Calculated properties

Q: What does HSE give for RbBaVSe4 in P21/m?
A: The calculated minimum vertical gap between the valence and conduction bands is 1.99 eV and the calculated band gap with SOC is 1.91 eV.

Q: What does HSE give for LaBTeO5 in Pbca?
A: The calculated minimum vertical gap between the valence and conduction bands is 5.37 eV, the calculated band gap with SOC is 5.33 eV and the calculated smallest same-k valence-to-conduction gap with SOC is 5.33 eV.

Task: estimate the HSE result for Cs4Ca3Cl10 in I4/mmm.
Answer: calculated minimum vertical gap between the valence and conduction bands 6.81 eV and calculated band gap with SOC 6.64 eV

Task: estimate the r²SCAN+rVV10 result for RbPbAuS2 in Cmme.
Answer: calculated minimum vertical gap between the valence and conduction bands 0.95 eV and calculated band gap with SOC 0.35 eV

Q: What does HSE give for Cs2Ag2US4 in C2/m?
A: The calculated minimum vertical gap between the valence and conduction bands is 2.26 eV.

Q: What does HSE give for SrSiN2 in I-42d?
A: The calculated minimum vertical gap between the valence and conduction bands is 4.79 eV and the calculated band gap with SOC is 4.61 eV.
Experiment gives SrSiN2 (P21/c) a band gap of 4.2 eV (powder, diffuse reflectance) and an optical gap of 4.2 eV (roughly, at an unstated temperature).

Q: What does HSE give for Ag3(PF6)F2 in C222?
A: The calculated minimum vertical gap between the valence and conduction bands is 3.24 eV and the calculated band gap with SOC is 3.19 eV.

Q: What does HSE give for C19H12N2O2S in P-1?
A: The calculated minimum vertical gap between the valence and conduction bands is 2.42 eV and the calculated band gap with SOC is 2.42 eV.

Q: What does HSE give for C8H12Cl2N6O4 in C2/c?
A: The calculated minimum vertical gap between the valence and conduction bands is 2.51 eV and the calculated band gap with SOC is 2.45 eV.

Q: What does HSE give for CdMn3Br8 in R-3m?
A: The calculated minimum vertical gap between the valence and conduction bands is 3.78 eV.

Q: What does HSE give for RhPSe in Pmn21?
A: The calculated minimum vertical gap between the valence and conduction bands is 1.57 eV and the calculated band gap with SOC is 0.51 eV.

Task: estimate the HSE result for Fr3RuH7 in Fmm2.
Answer: calculated minimum vertical gap between the valence and conduction bands 3.40 eV, calculated band gap with SOC 3.38 eV and calculated smallest same-k valence-to-conduction gap with SOC 3.39 eV

Q: What does HSE give for Ag3Bi7S12 in C2/m?
A: The calculated minimum vertical gap between the valence and conduction bands is 1.18 eV, the calculated band gap with SOC is 0.64 eV and the calculated smallest same-k valence-to-conduction gap with SOC is 0.64 eV.

Task: estimate the HSE result for C12H13Cl3N4O in P-1.
Answer: calculated minimum vertical gap between the valence and conduction bands 2.81 eV and calculated band gap with SOC 2.60 eV

Task: estimate the r²SCAN+U result for PuZrF6 in R-3m.
Answer: calculated minimum vertical gap between the valence and conduction bands 0.15 eV and calculated band gap with SOC 0.00 eV

Task: estimate the HSE result for CsFeF4 in Pmma.
Answer: calculated minimum vertical gap between the valence and conduction bands 4.89 eV

Task: estimate the HSE result for PbFeF5 in C2/c.
Answer: calculated minimum vertical gap between the valence and conduction bands 3.92 eV and calculated band gap with SOC 3.89 eV

Task: estimate the r²SCAN+rVV10 result for Eu2AtBr3 in P63mc.
Answer: calculated minimum vertical gap between the valence and conduction bands 1.12 eV and calculated band gap with SOC 0.82 eV

Task: estimate the HSE result for LiAgTe in F-43m.
Answer: calculated minimum vertical gap between the valence and conduction bands 1.62 eV, calculated band gap with SOC 1.38 eV and calculated smallest same-k valence-to-conduction gap with SOC 1.38 eV

Task: estimate the HSE result for C12H14BiBr5N2 in P21/c.
Answer: calculated minimum vertical gap between the valence and conduction bands 2.21 eV, calculated band gap with SOC 1.78 eV and calculated smallest same-k valence-to-conduction gap with SOC 1.78 eV

Task: estimate the HSE result for diantimony tritelluride (Sb2Te3) in C2/m.
Answer: calculated minimum vertical gap between the valence and conduction bands 0.78 eV, calculated band gap with SOC 0.42 eV and calculated smallest same-k valence-to-conduction gap with SOC 0.57 eV
In the lab, Sb2Te3 (tetradymite, R-3m) shows a band gap of 0.3 eV (298 K).

Q: What does HSE give for SrHgF4 in P4/mmm?
A: The calculated minimum vertical gap between the valence and conduction bands is 4.37 eV, the calculated band gap with SOC is 4.14 eV and the calculated smallest same-k valence-to-conduction gap with SOC is 4.14 eV.

Q: What does HSE give for Ca2AgAuSb2 in Pm?
A: The calculated minimum vertical gap between the valence and conduction bands is 0.10 eV and the calculated band gap with SOC is 0.00 eV.

Task: estimate the r²SCAN+rVV10 result for KSrPTe4 in P21/m.
Answer: calculated minimum vertical gap between the valence and conduction bands 0.67 eV and calculated band gap with SOC 0.56 eV